Calculated properties

When orthorhombic YFeO3 in #62 (structure from r2SCAN with a Hubbard U correction) is calculated with HLE17, the theoretical electronic band gap is 1.84 eV. Experimentally, YFeO3 (Pnma) has a band gap of 2.6 eV (n-type). When defect chalcopyrite HgGa2Se4 is calculated with HSE06, corrected for spin-orbit coupling, the theoretical electronic band gap is 1.71 eV. In experiments on it, the band gap is 1.95 eV. When BaZnOS in #63 (at the r²SCAN equilibrium geometry) is calculated with B3LYP, the theoretical electronic band gap is 3.88 eV. In experiments on BaZnOS (Cmcm), the optical gap is 3.9 eV (give or take 0.3, at an unstated temperature, by diffuse-reflectance spectroscopy). We ran r²SCANh on TaCl5 in #12 and found that its theoretical electronic band gap is 3.88 eV.